Simulation summary

tetragonal V2MoO6 (P42/mnm, No. 136) / r2SCAN+rVV10 / density of states within about 0.4 eV of the Fermi energy 0.627 states/eV per atom
tetragonal CaRhSiN(100) (P4/nmm, No. 129), film thickness 7.7 Å / rVV10 / work function Φ 3.87 eV
monoclinic CsKO(001) (C2/m, No. 12), film thickness 13.5 Å / GGA-PBEsol / EA 1.33 eV
orthorhombic strontium orthostannate (Pbam, No. 55), Ge-on-Sn substitution (GeSn), site fraction 1/4 / evGW0@PBEsol / calculated largest energy gap near the Fermi level 4.163 eV / calculated highest occupied to lowest unoccupied eigenvalue gap 4.163 eV [experiment: undoped Sr2SnO4 (Cmce): optical gap 4.6 eV (roughly, at an unstated temperature, by optical absorption)]
InAuZrTe3, thin (010)-oriented layer, approximately 8 Å thick, indexed in the ordered unit cell, with Hg on the outermost In sites / GGA-PBEsol / average nearest-neighbor distance ⟨dNN⟩ 2.856 Å / separation of the outermost nuclei along the surface normal 7.980 Å / dNN between a substituted site and the rest of the film 3.488 Å
tetragonal Sc3Pt2In(101) (P4/mmm, No. 123), film thickness 6.3 Å / HISS / work function Φ 3.92 eV
trigonal Rh2Ga2Ge(10-10) (P-3m1, No. 164), film thickness 7.2 Å / r2SCAN+D3(BJ)-ATM (remark: doubtful) / density of states within about 0.2 eV of the Fermi energy 0.443 states/eV per atom
monoclinic ZrNbTe4 (C2/m, No. 12), two-dimensional crystal, 1-layer / r2SCAN meta-GGA (remark: doubtful: it includes the strain energy of another functional's geometry) / heat of formation -0.73 eV/atom